Q: What does r²SCAN give for Co3Si [P63/mmc]?
A: The ΔE_f is -0.1 eV per atom.

Task: estimate the r²SCAN result for LiHf4N5 [Immm].
Answer: ΔE_f -1.8 eV per atom

Task: estimate the r²SCAN result for Th4Pd15Tl [P4/mmm].
Answer: ΔE_f -0.8 eV per atom

Q: What does r²SCAN give for TcSb2 [Pnnm]?
A: The ΔE_f is -0.1 eV per atom.

Q: What does r²SCAN give for InSiSe3 [P-31m, No. 162]?
A: The ΔE_f is -0.6 eV per atom.

Task: estimate the r²SCAN+U result for Mn6Au(P3O10)(P2O7)2 [P21/m].
Answer: ΔE_f -2.3 eV per atom

Task: estimate the r²SCAN+rVV10 result for NaUCl6 [P-31c].
Answer: ΔE_f -2.0 eV per atom

Q: What does r²SCAN give for CrZrGe2 [Pbam, No. 55]?
A: The ΔE_f is -0.5 eV per atom.

Task: estimate the r²SCAN result for Ti6HgBi [Pm-3].
Answer: ΔE_f -0.2 eV per atom

Q: What does HSE give for InCuS2 [Pna2_1, No. 33]?
A: The ΔE_f is -0.6 eV per atom.
When InCuS2 (I-42d) is measured, the formation enthalpy is -222 kJ/mol (give or take 0.034, from 902 to 1,110 K, by Knudsen-cell mass spectrometry).

Q: What does r²SCAN+rVV10 give for Sn4Au5 [C2/m, No. 12] (no spin)?
A: The ΔE_f is -0.1 eV per atom.

Task: estimate the r²SCAN+rVV10 result for SnMgSb2 [I-42d, No. 122].
Answer: ΔE_f -0.2 eV per atom

Q: What does r²SCAN give for tau-Co23B6?
A: The ΔE_f is -0.1 eV per atom.

Task: estimate the r²SCAN result for AuLaSb [P6_3/mmc, No. 194].
Answer: ΔE_f -1.1 eV per atom

Task: estimate the r²SCAN result for InNiHo2 [P4/mmm, No. 123].
Answer: ΔE_f -0.5 eV per atom

Q: What does r²SCANh give for Cu2BeGeS4 [I-42m]?
A: The ΔE_f is -0.6 eV per atom.